Calculated properties

AuCu3-type ThSn₃ (Pm3̄m) was studied in DFT-r2SCAN, where its energy of formation equals -0.42 eV/atom.
Within r2SCAN+rVV10, KEuPO₄ (P2₁/m) is found to have an energy of formation of -2.84 eV/atom.
Within DFT-PBE, gallium arsenate (I4₁md) is found to have an energy of formation of -1.37 eV/atom. As measured, GaAsO4 (P3121) has a formation enthalpy of -240.6 kcal/mol (298 K).
Mn₃Co₆Sn₂As (Immm) was studied in DFT-r2SCAN, where its energy of formation equals -0.17 eV/atom.
YAl₃C₃ (P6₃/mmc) was studied in r2SCAN+D3, where its energy of formation equals -0.45 eV/atom.
Li2Sc2CS2 (R-3m) was studied in DFT-r2SCAN, where its energy of formation equals -1.45 eV/atom.
Within r2SCAN+U, Lu₂CoTcO₆ (P2₁/m) is found to have an energy of formation of -2.75 eV/atom.
Within r2SCAN+U, NaLaVO₄ (P4/nmm) is found to have an energy of formation of -2.85 eV/atom.
Within r2SCAN+rVV10, rock-salt YBi (Fm-3m) is found to have an energy of formation of -1.14 eV/atom. Measurements on it find a formation enthalpy of -44 kcal/mol (NaCl type).
Within r2SCANh, SbB₂O₄F (P1) is found to have an energy of formation of -2.24 eV/atom.
Within r2SCAN+rVV10, HfBCl (P3̄m1) is found to have an energy of formation of -1.49 eV/atom.
RbAuCl₃ (I4/mmm) was studied in r2SCAN+rVV10, where its energy of formation equals -1.25 eV/atom.
orthorhombic YMnO3 (Pnma) was studied in DFT-r2SCAN, where its energy of formation equals -3.03 eV/atom.
MgGe(OH)₆ (P1) was studied in r2SCAN+U+rVV10, where its energy of formation equals -1.58 eV/atom.
NaRu₂O₄ (P1̄) was studied in r2SCAN+rVV10, where its energy of formation equals -1.27 eV/atom.
CdXe₂Br₂ (R3̄m) was studied in r2SCAN+D4, where its energy of formation equals -0.67 eV/atom.
Within DFT-r2SCAN, zavaritskite (bismuth oxyfluoride) (P4/nmm) is found to have an energy of formation of -1.94 eV/atom.
Within r2SCAN+rVV10, Bi₄Te₃Se₃ (Pmn2₁) is found to have an energy of formation of -0.31 eV/atom.
Within DFT-PBE, Na₂Ir₃B₅ (C2) is found to have an energy of formation of -0.20 eV/atom.
CsCoFeO₄ (P31c) was studied in DFT-r2SCAN, where its energy of formation equals -1.54 eV/atom.
Within DFT-r2SCAN, Sr2Pt2Cd (Immm) is found to have an energy of formation of -0.81 eV/atom.
Within DFT-r2SCAN, CoPt (P63/mmc) is found to have an energy of formation of -0.04 eV/atom. As measured, CoPt (P4/mmm) has a formation enthalpy of -25 kJ/mol (thermochemical compilation).
Within DFT-r2SCAN, SrCuScTe₃ (Cmcm) is found to have an energy of formation of -1.30 eV/atom.
CoTeBr (P3m1) was studied in r2SCAN+rVV10, where its energy of formation equals -0.29 eV/atom.